First-principles data

| Formula | Symmetry | Theory | Result | observed |
|---|---|---|---|---|
| Tl4PbCdO8 | R3m | r2SCAN | optical dielectric constant (real part, 633 nm) 2.5; imaginary permittivity ε″ at 633 nm 0.82 | - |
| Cs2GeTeS2 | C2/m | r2SCAN+rVV10 | m*_DOS (electrons) 2.1 m_0; effective density of states at the conduction band edge at 300 K 7.6e+19 per cm³; energy offset of the second conduction band from the first 0.34 eV; effective mass of a hole (m*_h) 1.1 m_0; DOS effective mass m*_DOS (holes) 1.2 m_0; hole effective density of states (Nv) at 300 K 3.5e+19 per cm³ | - |
| ruthenium titanium silicide Ru2TiSi | P4/mmm | r2SCAN | calculated electronic band gap 0.00 eV | Ru2TiSi (Fm-3m): band gap = 0.24 eV (polycrystal) |
| CaSrBa2Sb2O | Immm | r2SCAN+rVV10 | energy above the convex hull 9 meV atom⁻¹; atomisation energy per atom 4.33 eV atom⁻¹; calculated density 5.00 g/cm3; formation energy with SOC -1.894 eV atom⁻¹ | - |
| Sr7CaMn5Ti3O24 | Cm | r2SCAN+U | opposite-spin valence band edge below the VBM 0.06 eV; fully spin-polarised energy range at the bottom of the conduction band 0.00 eV | - |
| C14Cl10 | P-1 | r2SCAN+rVV10 | average QTAIM charge of C 0.12 e; average QTAIM charge of Cl -0.17 e | - |
| Mg-Zn compound Mg5Zn6 | Cmmm | r2SCAN | imaginary part of the interband dielectric function at 3 eV 7.7; imaginary part of the interband dielectric function at 5 eV 1.6 | - |
| KCaTiCl6 | C2/c | r2SCAN+U+rVV10 | effective mass of electrons 27.00 m_0 | - |
| Ba-Sr compound Ba3Sr7 | Amm2 | r2SCAN | d_NN(Sr–Sr) 4.31 Å; first-neighbor distance r(Ba–Sr) 4.35 Å | - |
| manganese niobium vanadium oxide Mn2Nb3VO12 | Pc | r2SCAN+U | m*_DOS (electrons) 7.7 m_0; effective density of states at the conduction band edge at 300 K 5.3e+20 per cm³; spacing of the two lowest conduction bands in the spin channel of the CBM 0.00 eV; exchange splitting between the conduction band minima of the two spin channels 0.26 eV; effective mass of a hole (m*_h) 10 m_0; DOS effective mass m*_DOS (holes) 8.1 m_0 | - |
| La-Ir-Au-Sn compound LaIrAuSn2 | P4/nmm | r2SCAN | n(Au 5d) per atom summed over filled states 9.6; barycentre of the filled part of the Au 5d band referenced to the Fermi energy -4.87 eV; n(Sn 5s) per atom summed over filled states 1.4; barycentre of the filled part of the Sn 5s band referenced to the Fermi energy -7.86 eV; n(Sn 5p) per atom summed over filled states 2.8; barycentre of the filled part of the Sn 5p band referenced to the Fermi energy -3.21 eV | - |
| Li3YB2O6 | P21/c | r2SCAN | E_form -2.83 eV atom⁻¹ | - |